Computed values

tetragonal LiBGeO4 in I-4, no. 82, (100)-oriented surface, 6.8 Å thin film by HSE06@PBE => ionization potential 8.48 eV
rhombohedral CdInAlO4 in R3m, no. 160, (11-20)-oriented surface, 5.0 Å thin film by WC => ionization potential 5.60 eV
InGaNAs in P3m1, (11-20) surface, 5.6 Å film by r2SCAN => ionization potential 5.00 eV
Cu2InAlO4 in R-3m, (11-20) surface, 4.6 Å film by PBE => ionization potential 4.47 eV
wurtzite BP, (11-20)-oriented surface, 4.7 Å thin film by PBE+D3(BJ) => ionization potential 5.72 eV
SnO2, 2D form by r2SCAN => ionization potential 8.73 eV
zircon-type ScPO4, (110)-oriented surface, 4.7 Å thin film by r2SCAN => ionization potential 8.20 eV
BN, neutral B vacancy in a sheet, simulation box of 32 atoms by PBE => ionization potential 5.89 eV
bct C in I4/mmm, no. 139, (101)-oriented surface, H-terminated 4.3 Å slab by LDA => ionization potential 3.85 eV
monoclinic GaAl2N2As in P2_1, no. 4, (100)-oriented surface, 15.5 Å thin film by PBE => ionization potential 5.42 eV
SnSSe, sheet by RPBE+D3 (remark: doubtful) => ionization potential 5.98 eV
rutile (TiO2), (110)-oriented surface, 13.0 Å thin film by PBEsol => ionization potential 7.42 eV [observed: ionisation energy 7.67 eV (single crystal, (110) face, UPS work function plus XPS valence-band edge)]
rhombohedral MoS2, 2D form, 1 monolayer by optB86b-vdW => ionization potential 6.08 eV [observed: MoS2 (2H monolayer, P63/mmc): ionisation energy 6.02 eV (monolayer, UPS)]
rhombohedral WSSe in R3m, no. 160, 2D form, 1 monolayer by RPBE (remark: doubtful) => ionization potential 4.91 eV
monoclinic Pb4S2SeTe in C2/m, no. 12, (100)-oriented surface, 7.0 Å thin film by PW91 => ionization potential 5.14 eV
AgGaNBr in R3m, (11-20) surface, 10.0 Å film by PBEsol => ionization potential 6.25 eV
rhombohedral GeSb2SeTe3 in R3m, no. 160, 2D form, 2-layer slab by rev-vdW-DF2 (remark: doubtful) => ionization potential 4.99 eV
wurtzite GaN in P6_3mc, no. 186, (10-10)-oriented surface, 8.3 Å thin film by HSE06@PBE => ionization potential 6.53 eV [observed: GaN (P63mc): ionisation energy 7.5 eV (p-type; sum of electron affinity and band gap)]
monoclinic HfTiO4 in P2/c, no. 13, (001)-oriented surface, 10.1 Å thin film by HSE06 => ionization potential 7.01 eV
trigonal In2GaSb3 in P3m1, no. 156, (11-20)-oriented surface, 9.0 Å thin film by PBEsol => ionization potential 4.59 eV
Al2SeS, 2D form by LDA => ionization potential 6.26 eV
monoclinic GaAlAs2 in Cm, no. 8, (010)-oriented surface, 10.0 Å thin film by PBE => ionization potential 5.31 eV
rhombohedral Al2AsSb in R3m, no. 160, (11-20)-oriented surface, 6.2 Å thin film by revTPSS => ionization potential 5.11 eV
Ga3Se2S, 2D form by LDA => ionization potential 6.04 eV
trigonal Li2SnN2 in P-3m1, no. 164, (11-20)-oriented surface, 6.5 Å thin film by r2SCAN => ionization potential 4.53 eV
tetragonal Sr2ZrSnO6 in P4/mbm, no. 127, (100)-oriented surface, 11.6 Å thin film by PBE => ionization potential 5.94 eV
WSeTe in P-3m1, sheet, 4 layers by r2SCAN+D3(BJ) => ionization potential 4.24 eV
wurtzite CdTe in P6_3mc, no. 186, (10-10)-oriented surface, 7.9 Å thin film by r2SCAN+D4 => ionization potential 5.56 eV [observed: CdTe (phase not stated): ionisation energy 5.78 eV (photothreshold)]
wurtzite AlN in P63mc, (10-10) surface, 5.4 Å film by TPSS => ionization potential 5.67 eV [observed: AlN (P63mc): ionisation energy 9.5 eV (air-exposed epitaxial film, unchanged after sputter and anneal, synchrotron ARUPS)]
GeTe, (100) surface slab, thickness ~12 Å, Pb replacing the outermost Ge atoms by rev-vdW-DF2 => ionization potential 4.10 eV
tetragonal ZnSe in P4/nmm, no. 129, 2D form, 4-layer slab by PBE+D3(BJ) => ionization potential 5.66 eV [observed: ZnSe (phase not stated): ionisation energy 6.82 eV (photothreshold)]
hexagonal-diamond Ge in P6_3/mmc, no. 194, (0001)-oriented surface, H-terminated 13.2 Å slab by HSE03 => ionization potential 4.42 eV